DFT results

* Cu2In2S3Te [C2]: PET-OMat-S (machine-learned potential) E$_{form}$ -0.42 eV atom⁻¹
* Ba$_{3}$Pt$_{3}$AlZn$_{2}$In$_{3}$ [No. 8]: PET-OMat-S (machine-learned potential) shear sound speed (polycrystalline) 1.494 km s⁻¹, θ$_{D}$^el 165.9 K
* CuBi$_{2}$ReO$_{6}$ [No. 12]: r²SCAN E$_{form}$ -1.19 eV atom⁻¹
* NiCoAl [No. 63]: PET-OMat-S (machine-learned potential) cell volume per atom 11.6 Å^3/atom
* NbMoCN [R3m]: HSE (remark: without LO-TO splitting) ω$_{max}$(Γ) 728 cm-1
* Y$_{3}$Au$_{2}$In [No. 123], -1% biaxial strain in the (100) plane: HSE electronic density of states near the Fermi level (within about 0.2 eV) 0.464 states/eV per atom, strain energy per atom 2.565 meV/atom, mean biaxial stress (tension positive) -1.557 GPa
* RbMoTeO$_{6}$ [No. 149], +0.5% uniaxial strain along [0001]: DFT-LDA electronic density of states near the Fermi level (within about 0.2 eV) 0.215 states/eV per atom
* CaTiIr$_{2}$Ge [No. 119]: GGA-PBEsol basal-plane resistivity scaling figure of merit (ρ$_{0λ}$) 14.53 10⁻¹⁶ Ω m², c-axis resistivity scaling figure of merit (ρ$_{0λ}$) 14.63 10⁻¹⁶ Ω m², Poisson's ratio ν$_{H}$ in the Hill approximation 0.389, polycrystalline longitudinal elastic wave velocity v$_{l}$ 4.355 km s⁻¹, shear sound speed (polycrystalline) 1.854 km s⁻¹, θ$_{D}$^el 237.3 K
* silver aluminum selenide [No. 115], +1.5% biaxial strain in the (001) plane: r²SCAN a-axis lattice constant 3.997 Å, c-axis lattice parameter 6.214 Å, D$_{calc}$ 4.896 g cm⁻³, average nearest-neighbor distance 2.479 Å, shortest Al nearest-neighbour distance 2.423 Å, first-shell Al bond distance (max.) 2.423 Å [experiment: unstrained AgAlSe2 (chalcopyrite, I-42d): density = 5.07 g/cm³ (X-ray)]
* MgMnC2O6 [R-3]: r²SCAN+rVV10 maximum atom-resolved spin moment 4.469 Bohr magnetons
* vanadium aluminum carbide MAX phase [No. 194], -0.5% biaxial strain in the (11-20) plane: PBEsol+DMFT largest lasting magnetic moment of any d shell in the paramagnetic regime 0.133 Bohr magnetons, maximum instantaneous local moment of a d shell 1.788 Bohr magnetons, quasiparticle mass enhancement factor m*/m$_{b}$ 1.213
* NaNbOCl$_{4}$ [No. 5]: HSE06+D3(BJ) conduction-band effective mass 1.32 m_0
* In2Se [Cmcm]: GGA-PBEsol frequency of the lowest Γ-point optical mode (negative values denote imaginary frequencies) 25.73 cm-1
* ordered Si$_{0.25}$Ge$_{0.75}$O$_{2}$ [No. 81]: HSE (remark: doubtful: it includes the strain energy of another functional's geometry) enthalpy of mixing ΔH$_{mix}$ from the I$\bar{4}$2d end members SiO$_{2}$ and GeO$_{2}$ 7.788 meV/atom
* BaSrTa2N2O4 [I4mm]: HSE (remark: doubtful: it includes the strain energy of another functional's geometry) enthalpy of mixing ΔH$_{mix}$ from the P4mm end members SrTaNO$_{2}$ and BaTaNO$_{2}$ 5.047 meV/atom
* SrRhF6 [R-3]: HSE (remark: doubtful: it relaxed to a cell whose proportions differ from the given one's by over 8%) computed band-gap energy 2.29 eV
* ordered HgSe$_{0.5}$Te$_{0.5}$ [No. 156], at 0.5 GPa: GGA-PBEsol computed band-gap energy 0.00 eV
* TaMo$_{2}$WN$_{2}$ [No. 99]: HSE computed band-gap energy 0.00 eV
* Al$_{2}$BNP$_{2}$ [No. 8]: r²SCAN average Al-site bond length (first coordination sphere) 1.956 Å
* β-gallium oxide [No. 12], -1.5% biaxial strain in the (010) plane: r²SCAN cell volume per atom 10.4 Å^3/atom [experiment: unstrained Ga2O3 (C2/m): volume = 10.44 Å³/atom (273 K, diffraction)]
* Al$_{5}$N$_{2}$P$_{2}$As [No. 160]: r²SCAN+rVV10 computed band-gap energy 0.00 eV
* BaSr2CaO4 [Cmmm]: HSE06+BSE n at 589 nm including e–h interaction 2.100
* Mg$_{2}$CdZnSe$_{4}$ [No. 160]: PBEsol+D3(BJ) computed E$_{g}$^dir 1.292 eV
* KRbO [No. 129]: mBJ computed band-gap energy 3.76 eV